Computed values

Task: estimate the rMS-RPBEl result for Al4SeS3Cl4 (#1) (remark: doubtful).
Answer: electron effective mass 0.52 m_e

Task: estimate the PBEsol result for BaAgBiSeS2 (#6).
Answer: formation energy -0.91 eV/atom

Q: What does vdW-DF-cx give for Ti2Ag (I4/mmm)?
A: The formation energy is -0.08 eV/atom.
Measurements on Ti2Ag (I4/mmm) find a formation enthalpy of -6.901 kJ/mol (powder, direct synthesis calorimetry).

Q: What does HSE12s+SOC give for ordered HgSe0.4Te0.6 (#160)?
A: The calculated band gap is 0.00 eV.

Task: estimate the SevenNet-l3i5 (machine-learned potential) result for BaSr2MgSi2O8 (#164).
Answer: volume 13.6 Å³/atom

Task: estimate the r²SCAN result for rhombohedral BaBiO3 (#148).
Answer: volume 16.6 Å³/atom
Measurements on it find a volume of 16.58 Å³/atom (diffraction).

Q: What does PET-OMat-S (machine-learned potential) give for Ni3Ge (P63/mmc)?
A: The volume is 11.4 Å³/atom.

Q: What does r2SCAN+D3(BJ) give for SrCa2SSe2 (Immm) (-1.2% biaxial strain in the (001) plane)?
A: The calculated smallest direct gap is 3.081 eV.

Q: What does HSE06 give for the Sr-Zn-Al compound Sr2Zn2Al (#71) (remark: without LO-TO splitting)?
A: The highest zone-center phonon is 267 cm-1.

Q: What does r²SCAN give for the ruthenium copper bismuth oxide RuCuBi2O6 (#146) (remark: not the ground state; doubtful; without LO-TO splitting)?
A: The highest zone-center phonon is 585 cm-1.

Q: What does r²SCAN give for the cadmium indium sulfide CdIn2S4 (#87)?
A: The formation energy is -0.71 eV/atom.

Task: estimate the EAM (force field) result for the Ni-Cu-Al compound Ni2Cu2Al (#139) (-2% biaxial strain in the (001) plane).
Answer: energy relative to the unstrained cell 1.045 meV/atom and mean in-plane stress, positive in tension -0.530 GPa

Task: estimate the PET-OMAD-S (machine-learned potential) result for the hafnium zirconium ruthenium arsenide HfZrRu2As2 (#115).
Answer: elastic constant C44 30.25 GPa, Poisson's ratio (Hill average) 0.418, longitudinal speed of sound in a polycrystal 4.554 km/s, transverse speed of sound in a polycrystal 1.713 km/s and elastic Debye temperature 219.6 K

Q: What does HSE06 give for the rubidium sodium niobium oxide RbNaNb2O6 (#6) (on the lattice of KNaNb2O6)?
A: The calculated band gap is 3.35 eV.

Q: What does PBEsol give for the lithium tantalum oxide Li7TaO6 (#146) (+1.2% uniaxial strain along [0001])?
A: The static dielectric constant is 13.3.

Q: What does HSE06 give for TiNbSnC (P63mc) (on the lattice of TiNbGaC)?
A: The calculated band gap is 0.00 eV.

Task: estimate the PBEsol result for the cesium potassium lead fluoride CsKPbF6 (#156).
Answer: formation energy -2.41 eV/atom

Q: What does r2SCAN-L give for the Pt-Ag compound PtAg8 (#139)?
A: The density of states within about 0.2 eV of the Fermi level is 0.259 states/eV per atom.

Q: What does r²SCAN give for Rb2OsO2F4 (#12)?
A: The volume is 16.4 Å³/atom.

Q: What does HSE06 give for Al2Ga2N2AsSb (#25) (remark: doubtful: the cell and its end members may not have kept one structure)?
A: The energy of mixing from Al4N2AsSb and Ga4N2AsSb in the Pmm2 structure is -64.43 meV/atom.

Task: estimate the PBEsol result for the cesium indium sulfide CsInS2 (#119).
Answer: bulk modulus 35 GPa

Q: What does HSE06 give for the Mn-Ir-Cu compound MnIrCu2 (#139)?
A: The formation energy is -0.04 eV/atom.

Q: What does r²SCAN give for Zr2SiGeO8 (#119)?
A: The static dielectric constant is 13.8.

Q: What does r²SCAN give for the Sc-Zr-Ru-Cu compound ScZrRuCu (#99)?
A: The density of states within about 0.2 eV of the Fermi level is 0.689 states/eV per atom, the Drude plasma energy (mean over directions) is 4.827 eV, the Drude plasma energy (in the basal plane) is 4.615 eV, the Drude plasma energy (along c) is 5.223 eV, the resistivity times mean free path, ρλ (mean over directions) is 10.36 10⁻¹⁶ Ω m² and the resistivity times mean free path, ρλ (in the basal plane) is 11.10 10⁻¹⁶ Ω m².

Task: estimate the WC result for the sodium gold oxide NaAuO2 (#63).
Answer: volume 15.1 Å³/atom

Task: estimate the LDA result for Hf2OS (P63/mmc).
Answer: density of states within about 0.2 eV of the Fermi level 0.347 states/eV per atom

Task: estimate the r²SCAN result for Cu2SnS3 (Cc) (+0.5% uniaxial strain along [001]).
Answer: energy relative to the unstrained cell 0.123 meV/atom and uniaxial stress, positive in tension 0.400 GPa

Q: What does LDA give for ZrSSe (#156) (at 4.5 GPa)?
A: The volume is 20.3 Å³/atom.

Task: estimate the PET-MAD-S 1.6 (machine-learned potential) result for FeSi-type RuSi (P213) (+0.5% uniaxial strain along [110]) (remark: without LO-TO splitting).
Answer: highest zone-center phonon 405 cm-1

Q: What does SCAN+rVV10 give for SnSi6C (P-42m) (-1.2% biaxial strain in the (001) plane)?
A: The energy relative to the unstrained cell is 3.203 meV/atom and the mean in-plane stress, positive in tension is -2.344 GPa.

Task: estimate the HISS result for the strontium magnesium hydride SrMg2H6 (#162) (-0.75% biaxial strain in the (11-20) plane) (remark: without LO-TO splitting).
Answer: highest zone-center phonon 1384 cm-1

Task: estimate the r²SCAN result for ordered SrBr0.75Cl1.25 (#6).
Answer: volume 32.2 Å³/atom